| Crystal | Symmetry | System | Functional | Remark | Result | measured |
|---|---|---|---|---|---|---|
| lithium metatitanate | #71 | +2.25% shear deformation between [001] and [100] | PET-MAD-S 1.6 (machine-learned potential) | - | energy relative to the unstrained cell 0.291 meV/atom; shear stress 0.536 GPa | - |
| half-Heusler yttrium palladium bismuthide | - | - | SCAN | doubtful: so small a gap may close between the k-points | calculated band gap 0.05 eV | band gap = 0.1 eV (4.6 K, scanning tunnelling spectroscopy) |
| scandium sesquioxide | #167 | - | GGA-PBEsol | - | lattice constant a 5.312 Å; lattice constant c 14.13 Å; density 3.980 g/cm³; mean distance to the nearest neighbour 2.056 Å; shortest distance from Sc to its first shell of neighbours 2.056 Å; longest distance from Sc to its first shell of neighbours 2.183 Å | Sc2O3 (Ia-3): density = 3.88 g/cm³ |
| cobalt monoantimonide | #194 | keeping the CoAs lattice | GGA-PBEsol | - | density of states within about 0.2 eV of the Fermi level 0.449 states/eV per atom; mean Fermi velocity 6.657 10⁵ m/s; largest spin moment on one atom 0.000 μB | - |
| MoRu3 | #44 | - | GGA-PBEsol | - | calculated band gap 0.00 eV | - |
| LaNi2GaSi | #107 | - | RPBE | - | density of states within about 0.2 eV of the Fermi level 0.922 states/eV per atom | - |
| Ag | Fm-3m | - | r²SCAN | - | density 10.34 g/cm³; mean distance to the nearest neighbour 2.904 Å; lattice constant a 4.107 Å; shortest distance from Ag to another atom 2.904 Å | density = 10.5 g/cm³ (pure), a = 4.085 Å (fcc) |
| Sn4C3Ge | #156 | - | optB88-vdW | - | calculated band gap 0.00 eV | - |
| GeP | - | sheet | r2SCAN+D3(BJ) | - | electron affinity 3.89 eV | - |
| Zr4Co7Ge6 | #229 | - | SevenNet-0 (machine-learned potential) | - | volume 14.5 Å³/atom | - |
| In3GaP3Sb | #25 | - | GGA-PBEsol | - | lattice constant a 4.170 Å; lattice constant b 8.414 Å; lattice constant c 5.896 Å; density 5.048 g/cm³; mean distance to the nearest neighbour 2.502 Å | - |
| LiBiTeO6 | #74 | (001)-plane biaxial strain: +1% | r²SCAN | - | calculated band gap 0.68 eV | - |